In the lab, CuGaO2 (R-3m) shows a volume of 11.32 Å³/atom (diffraction). AM05 predicts that 2H-CuGaO2 [P63/mmc] has a volume of 11.1 Å³/atom.
PET-MAD-S 1.6+D3(BJ) (machine-learned potential) predicts that orthorhombic ordered Mo0.25W0.75S2 [Imm2] (-3% biaxial strain in the (010) plane) has a volume of 17.0 Å³/atom.
MEAM (force field) predicts that tetragonal MnFeNi2 [I-4m2] (+3.6% biaxial strain in the (001) plane) (remark: not the ground state) has a volume of 11.9 Å³/atom.
PBEsol predicts that trigonal ordered In0.5Ga0.5N [P3m1] has a volume of 13.4 Å³/atom.
PBEsol predicts that rhombohedral Al4HfZrC5 [R3m] (-3% biaxial strain in the (0001) plane) has a volume of 11.3 Å³/atom.
PBEsol predicts that trigonal ordered Si0.5Sn0.5 [P3m1] (+2% biaxial strain in the (11-20) plane) has a volume of 27.5 Å³/atom.
PBEsol predicts that monoclinic Pb3SeTe2 [C2/m] has a volume of 31.6 Å³/atom.
LDA predicts that Pb2Si3C3Sn2 [R3m] (at 8 GPa) has a volume of 16.3 Å³/atom.
When unstrained AlN (P63mc) is measured, the volume is 10.43 Å³/atom (diffraction). r²SCAN predicts that wurtzite AlN (+0.8% uniaxial strain along [0001]) has a volume of 10.4 Å³/atom.
In experiments on CoGa (Pm-3m), the volume is 11.98 Å³/atom (diffraction). PBEsol gives rhombohedral CoGa [R-3m] a volume of 12.1 Å³/atom.
PET-OMat-S (machine-learned potential) gives rhombohedral ordered In0.6Al0.4As0.4Sb0.6 [R3m] (-1% biaxial strain in the (0001) plane) a volume of 30.7 Å³/atom.
Measurements on LiCl (Fm-3m) at ambient pressure find a volume of 17.00 Å³/atom (diffraction). revPBE+D3(BJ) predicts that rock salt LiCl (at 3 GPa) has a volume of 14.6 Å³/atom.
SevenNet-0+D3(BJ) (machine-learned potential) predicts that rhombohedral ordered InP0.5As0.5 [R3m] has a volume of 26.8 Å³/atom.
r²SCAN predicts that monoclinic TaW3Mo2 [Cm] (-1% uniaxial strain along [010]) has a volume of 16.1 Å³/atom.
LDA gives tetragonal CuSn7O8 [I4mm] a volume of 16.5 Å³/atom.
r²SCAN+rVV10 predicts that monoclinic ordered Ge0.75Si0.25 [C2/m] has a volume of 22.0 Å³/atom.